crystal	symmetry	case	experiment	functional	remark	theoretical lowest direct bandgap [eV]
rutile TiO2	#136	-	smallest direct gap 3.2 eV (rutile)	PW91	-	1.839
hexagonal AlGaIn2S6	#187	at 1 gigapascals	-	HSE06@PBE	-	1.131
Cu2O	Pn-3m	-	band gap 2.17 eV (0 K)	DFT-r2SCAN	-	0.769
tetragonal SnZrBa2O6	#123	-	BaZr0.5Sn0.5O3 (alloy, Pm-3m): band gap 4.2 eV (UV-vis diffuse reflectance at room temperature)	DFT-HSE06	-	5.366
trigonal ScY3O6	#156	constrained to the La3ScO6 lattice	-	DFT-PBEsol	-	3.539
SrO2	I4/mmm	-	-	HSE06@PBE	-	4.825
orthorhombic InBr	#63	at 1.5 gigapascals	InBr (Cmcm) at ambient pressure: smallest direct gap 2.33 eV (2 K, polarised reflection)	HSE06@PBE	-	1.620
cubic TiSrO3	-	under uniaxial strain of +1.2% in the [110] direction	unstrained TiSrO3 (cubic perovskite, Pm-3m): smallest direct gap 3.75 eV	DFT-PBEsol	-	2.101
orthorhombic MgSnO2	#39	-	-	GLLB-SC	-	2.914
tetragonal Ti2CaBaO6	#123	constrained to the BaCaZr2O6 lattice	-	HSE06+D3(BJ)	-	2.959
rhombohedral AlGaO3	#160	+1.6% biaxial strain parallel to (11-20)	AlGaO3 (alloy, R-3c): band gap 6.45 eV (film, XPS energy-loss onset)	GW (G0W0 from PBE)	-	4.910
LaScSb2O6	R3m	-	-	DFT-HSE06	-	4.699
Mg2SnO4	Pbam	-	-	HSE06@PBE	-	4.374
orthorhombic Zr2LaCsO6	#38	-3% strain along the [010] axis, no transverse cell relaxation	-	BLYP	-	3.392
monoclinic InTe	#12	-	InTe (tetragonal TlSe-type, I4/mcm): band gap 0.4 eV (77 K, scanning tunnelling spectroscopy)	HSE06@PBE	doubtful: the step to a band edge, which was taken from another method's bands, may not hold here	0.613
Ba2TiSnO6	Amm2	+1.6% uniaxial strain along [100]	-	DFT-HSE06	-	4.038
rhombohedral Ti2O3	#166	at 3 gigapascals	-	DFT-PBE	-	0.578
1T-HfSe2	P-3m1	+3% biaxial strain in the (0001) plane	unstrained HfSe2 (1T, P-3m1): smallest direct gap 2.02 eV (reflectivity)	HSEsol	-	1.870
rhombohedral Lu2O3	#160	-	Lu2O3 (Ia-3): band gap 5.5 eV	DFT-HSE06	-	4.358
wurtzite InAs	-	-2% biaxial strain parallel to (0001)	InAs (wurtzite, P63mc): band gap 0.48 eV (nanostructure, 10 K, polarized photocurrent spectroscopy)	DFT-HSE06	-	0.280
rhombohedral SiGe9	#160	-	-	DFT-PBEsol	doubtful: the gap is so narrow that the bands may be crossed or inverted	0.131
trigonal AlInN2	#156	-	Al0.5In0.5N (alloy, wurtzite, P63mc): optical gap 2.56 eV (film, sputtered on sapphire, degenerate n-type 10^20-10^21 cm-3, Burstein-Moss shifted)	DFT (LDA)	-	1.079
monoclinic InLiBr2I2	#10	-	-	DFT (LDA)	-	1.503
monoclinic AlGa2ScN4	#6	-	-	DFT-HSE06	-	3.810